Computed values

monoclinic MgV2S4 (C2/m) by PBEsol (remark: without LO-TO splitting) -> highest-frequency Γ mode without LO–TO splitting 465 1/cm
rhombohedral Hf5C (R-3m) by rVV10 -> heat of formation -0.27 eV atom⁻¹
tetragonal LaRuZnB2 (I-4m2) by r2SCAN -> ρ(300 K) 44.0 μΩ cm
rhombohedral Mo3Nb3Pt2 (R32) by HSE06 (remark: doubtful: it includes the strain energy of another functional's geometry) -> heat of formation -0.31 eV atom⁻¹
K2Li2TiSe4 (C222), +2.25% shear strain between [100] and [001] by r2SCAN -> strain energy per atom 0.543 meV atom⁻¹, shear stress τ 0.284 GPa
orthorhombic ZrTi2Co6Sn3 (Immm) by PET-OMat-S (machine-learned potential) -> heat of formation -0.38 eV atom⁻¹
tetragonal CuAuSn (P4/nmm) by BEEF-vdW -> computed energy band gap 0.00 eV
rhombohedral zinc thioindate, biaxial ε∥ = +0.5%, (0001) plane by optB88-vdW+U -> average volume per atom 23.4 Å³ per atom [expt.: unstrained ZnIn2S4 (R3m): volume 22.65 Å³/atom (diffraction)]
Pd4Zn2GaSn (P4/mmm) by PET-OMAD-S (machine-learned potential) -> bulk modulus B 145 GPa
monoclinic ZnMoO4 (zinc molybdenum oxide) (P2/c), ε_[001] = +3%, uniaxial by LDA (remark: without LO-TO splitting) -> highest-frequency Γ mode without LO–TO splitting 880 1/cm [expt.: unstrained ZnMoO4 (P2/c): highest zone-centre phonon 878 cm⁻¹ (powder, FT-Raman)]
TaAgAl (Imma) by r2SCAN -> DOS near EF (about ±0.4 eV) 0.507 states/eV per atom, max. Γ phonon freq. (computed cell) 473.0 1/cm
La2MnFeO6 (R-3) by r2SCAN (remark: without LO-TO splitting) -> highest-frequency Γ mode without LO–TO splitting 572 1/cm
orthorhombic PdGeTe (Pmn21) by WC -> heat of formation -0.34 eV atom⁻¹
trigonal ZrPt2S2Te4 (P3m1) by BEEF-vdW -> DOS near EF (about ±0.2 eV) 0.395 states/eV per atom
orthorhombic BaPt2Au3 (Cmmm) by r2SCAN+D3(BJ)-ATM -> heat of formation -0.56 eV atom⁻¹
3R-WS2 (R3m), +1.5% biaxial strain in the (0001) plane by LDA -> average volume per atom 17.4 Å³ per atom [expt.: unstrained WS2 (R3m): volume 17.74 Å³/atom (diffraction)]